{"compound": "orthorhombic Pb₂HfTiO₆", "space_group": "Pmm2", "method": "DFT (PBE)", "calculated band gap [eV]": 2.35}
{"compound": "tetragonal ordered Ti₀.₅Zr₀.₅O₂", "space_group": "P4̄m2", "method": "DFT (PBE)", "calculated band gap [eV]": 2.37, "experimental value": "Ti0.5Zr0.5O2 (alloy, Pbcn): band gap = 3.65 eV (diffuse reflectance at room temperature)"}
{"compound": "GaAlO3", "system": "sheet", "method": "LAK", "calculated band gap [eV]": 2.11}
{"compound": "hexagonal Na₂Se", "space_group": "P6₃/mmc", "system": "at 0.5 GPa", "method": "DFT (PBE)", "calculated band gap [eV]": 1.12}